DFT results

K2RbSc3Te6 [Cm] by PET-OMat-S (machine-learned potential) => mean atomic volume 33.8 A^3/atom
NaSc2BiO6 [R3], at 4 GPa by revPBE0+SOC => calculated E_g 4.35 eV
Lu2ZnIn [P4/mmm] by DFT-PBEsol => mean density of states in a window of roughly ±0.4 eV centred on E_F 0.611 states/eV per atom, highest phonon frequency at q = 0 for the cell used in the calculation 156.9 cm-1
Cs2K2Cd4As3P [#8] by DFT-r2SCAN => formation energy from the elements -0.52 eV per atom
In4Al3P6Sb [#8] by DFT-PBEsol (remark: doubtful) => static dielectric constant κ 13.1
IrGaS [#31] by TASK => average electron effective mass 0.57 m0
LuHOSe [#11] by BLYP => calculated E_g 2.25 eV
ZrTi2O6 [#8], at 7.5 GPa by DFT-r2SCAN => mean atomic volume 11.1 A^3/atom
CsLiZrF6 [#149] by DFT-r2SCAN => mean atomic volume 18.6 A^3/atom
CaMgInZn3 [#139] by DFT-HSE06 (remark: doubtful: the cell and its end members may not have kept one structure) => enthalpy of mixing ΔH_mix from the P4/mmm end members CaMg2Zn3 and CaIn2Zn3 -9.635 meV/atom
Bi2Se2Te [I4/mmm] by DFT-HSE06 (remark: without LO-TO splitting) => highest phonon wavenumber at q = 0 (without LO–TO splitting) 187 cm-1; vs measured: Bi2Se2Te (rhombohedral tetradymite-type, R-3m): highest zone-centre phonon 159 cm⁻¹ (300 K, polarised micro-Raman)
platinum disulfide (PtS2) [#186], -0.8% biaxial strain in the (0001) plane by r2SCAN+D3(BJ) => out-of-plane strain ε_⊥ for the (0001) orientation 1.001 %